Crystal; Space group; Case; Functional; Volume [Å^3/atom]; expt.
AlLaF6; Fm-3m, No. 225; uniaxially strained by +2% along [110]; CHGNet 0.3.0 (machine-learned potential); 18.0; -
Ir2RuZr; P4/mmm, No. 123; -; GGA-PBEsol; 15.1; -
ordered Sn0.5Ge0.5Pb3; Pmm2, No. 25; -; GGA-PBEsol; 37.9; -
ZrRuFeGe; F-43m; -; r²SCAN; 14.4; -
GeSiO4; Fdd2; +1.5% uniaxial strain along [001]; GGA-PBEsol; 15.2; -
C12H14N4O6Zn; P-1, No. 2; -; PET-OMAD-S+D3(BJ) (machine-learned potential); 9.2; volume = 10.34 Å³/atom (273 K, diffraction)
TiVSn2S8; P-3m1; -; rVV10; 21.3; -
SO2; Aea2, No. 41; -; DFT-LDA; 15.0; volume = 18.45 Å³/atom (143 K, diffraction)